Computed values

At the PET-OMAD-S (machine-learned potential) level, V3Sc3N8 [P-6] shows a formation energy of -1.14 eV per atom.

At the DFT-LDA level, PtCo6Fe5 [Pmmm] (applied [100]–[001] shear of +5.4%) shows a net magnetization of 1.89 μB/atom.

At the DFT (r2SCAN) level, a sheet of BiSbSTe2 (+4.5% in-plane biaxial strain) (remark: without LO-TO splitting) shows a highest Γ-point phonon frequency of 213 cm-1.

According to PBE+U, Li3Co4SnO8 [C2/m] has a net magnetization of 0.31 μB/atom.

According to DFT (PBEsol), tetragonal hafnium(II) hydride has a computed band gap of 0.00 eV.

According to PBE+D4, Zn2Hg2SeTe3 [Pm] has a computed band gap of 0.00 eV.

According to DFT (PBEsol), ZnTe (zinc telluride) [P63mc] (-1% [0001] uniaxial strain) has a strain energy of 0.860 meV atom⁻¹ and a σ_uniaxial (tensile > 0) of -0.858 GPa.

According to DFT (PBEsol), α-alane (aluminum trihydride) (biaxially strained by -2.4% in the (0001) plane) has a computed band gap of 2.29 eV. In experiments on unstrained AlH3 (R-3c), the optical gap is 3.72 eV (powder, UV-vis diffuse reflectance absorption edge).

At the DFT (PBE) level, FeBiO2S [P4mm] (+4.5% [110] uniaxial strain) shows a computed band gap of 0.84 eV.

At the PBE+D3(BJ) level, ordered VS1.5Se0.5 [P3m1] (at the lattice parameters of Sn2S3Se) shows a net magnetization of 0.38 μB/atom.

According to MACE-MPA-0 (machine-learned potential), Co6TiLiC2 [P4/mmm] has an elastic modulus C44 of 49.18 GPa.

At the DFT (PBEsol) level, SiTeO4 [Cmmm] shows a formation energy of -1.57 eV per atom.